r2SCAN+rVV10 run on CdAlSbTe (R3m) finished: bulk modulus B_0 = 49 GPa
DFT (r2SCAN) run on PaIn (P4/mmm) finished: atomic volume = 25 A^3/atom
DFT (r2SCAN) run on Ba2BiNbO6 (R-3) finished: volumetric mass density = 7.08 g cm⁻³, formation energy ΔE_cp relative to the most competing phases = 22 meV/atom, atomisation energy per atom = 5.68 eV per atom
DFT (r2SCAN) run on LiPdAl2 (Fm-3m) finished: atomic volume = 14 A^3/atom; vs lab value: volume = 13.81 Å³/atom (diffraction)